SevenNet-0 (machine-learned potential) run on CrCoPt2 (space group I4/mmm, No. 139) (remark: not the ground state) finished: volume per atom = 13.8 Å³/atom; vs measured: CrCoPt2 (P4/mmm): volume 13.66 Å³/atom (diffraction)
r2SCAN+D3(BJ) run on Sb2SSe2 (space group R3m, No. 160) finished: volume per atom = 26.1 Å³/atom
HSE run on SnSiO4 (space group P63) finished: volume per atom = 19.6 Å³/atom
SevenNet-0 (machine-learned potential) run on trirutile NiTa2O6 finished: volume per atom = 11.7 Å³/atom; vs measured: volume 11.33 Å³/atom (diffraction)
DFT-LDA run on Hf2IrRhAs2 (space group P-4m2, No. 115) finished: volume per atom = 18.0 Å³/atom
r²SCAN run on Na5GaGe2 (space group P2_1/m, No. 11) finished: volume per atom = 26.3 Å³/atom
r²SCAN run on ScSbO4 (space group P2_1/c, No. 14) finished: volume per atom = 11.9 Å³/atom
GGA-PBEsol run on ScTe2 (space group C2/m, No. 12) finished: volume per atom = 26.0 Å³/atom
r²SCAN run on Sr3Ga4 (space group Immm, No. 71) finished: volume per atom = 28.8 Å³/atom
r²SCAN run on Al5InPAs5 (space group R3, No. 146) finished: volume per atom = 23.3 Å³/atom
GGA-PBEsol run on AsAgSe2 (space group R-3m) finished: volume per atom = 20.6 Å³/atom; vs measured: volume 22.54 Å³/atom (diffraction)
r²SCAN run on WTiO4 (space group I4_1md, No. 109) finished: volume per atom = 10.9 Å³/atom